Calculated properties

PBEsol gives titanium cobalt antimonide in P4/nmm (remark: without LO-TO splitting) a maximum zone-center phonon frequency (no LO-TO splitting) of 275 cm⁻¹. As measured, TiCoSb (half-Heusler, F-43m) has a highest zone-centre phonon of 264 cm⁻¹ (300 K, Raman spectroscopy).
rVV10 gives Pt3TeS5 in Cm (remark: without LO-TO splitting) a maximum zone-center phonon frequency (no LO-TO splitting) of 328 cm⁻¹.
PBEsol predicts that Sn2AlNbO6 in Pmm2 (remark: doubtful: it relaxed to a cell whose proportions differ from the given one's by over 8%; without LO-TO splitting) has a maximum zone-center phonon frequency (no LO-TO splitting) of 718 cm⁻¹.
MACE-MPA-0 (machine-learned potential) predicts that LiYO2 in P63/mmc (remark: without LO-TO splitting) has a maximum zone-center phonon frequency (no LO-TO splitting) of 859 cm⁻¹.
HSEsol gives Hg2GeTe4 in I-4 (remark: without LO-TO splitting) a maximum zone-center phonon frequency (no LO-TO splitting) of 244 cm⁻¹.
r²SCAN gives Al5P3AsSb in R3m (on the lattice of Ga5P3AsSb) (remark: without LO-TO splitting) a maximum zone-center phonon frequency (no LO-TO splitting) of 465 cm⁻¹.
PBEsol predicts that AlIn2NAs2 in P3m1 (remark: without LO-TO splitting) has a maximum zone-center phonon frequency (no LO-TO splitting) of 670 cm⁻¹.
PBEsol gives CaPtH2 in R-3m (remark: without LO-TO splitting) a maximum zone-center phonon frequency (no LO-TO splitting) of 2087 cm⁻¹.
PBEsol gives AlInSc2N4 in Cmmm (remark: without LO-TO splitting) a maximum zone-center phonon frequency (no LO-TO splitting) of 655 cm⁻¹.
PBEsol gives Na2SnZrS4 in P2/m (remark: without LO-TO splitting) a maximum zone-center phonon frequency (no LO-TO splitting) of 295 cm⁻¹.
r²SCAN gives BiCuOTe in P4/nmm (-0.75% uniaxial strain along [100]) (remark: without LO-TO splitting) a maximum zone-center phonon frequency (no LO-TO splitting) of 380 cm⁻¹.
MACE-MPA-0 (machine-learned potential) predicts that InYSe3 in Pnma (remark: without LO-TO splitting) has a maximum zone-center phonon frequency (no LO-TO splitting) of 186 cm⁻¹.
SevenNet-l3i5+D3(BJ) (machine-learned potential) gives InCd2AgS4 in I-42m (at 1.5 GPa) (remark: without LO-TO splitting) a maximum zone-center phonon frequency (no LO-TO splitting) of 314 cm⁻¹.
r²SCAN gives Sr4SbTe2Cl in I4/mmm (+1.2% biaxial strain in the (100) plane) (remark: without LO-TO splitting) a maximum zone-center phonon frequency (no LO-TO splitting) of 141 cm⁻¹.
r²SCAN predicts that PdCa2O4 in Cmmm (remark: without LO-TO splitting) has a maximum zone-center phonon frequency (no LO-TO splitting) of 534 cm⁻¹.
r²SCAN predicts that chalcopyrite magnesium silicon arsenide in I-42d (-1.5% biaxial strain in the (001) plane) (remark: without LO-TO splitting) has a maximum zone-center phonon frequency (no LO-TO splitting) of 395 cm⁻¹.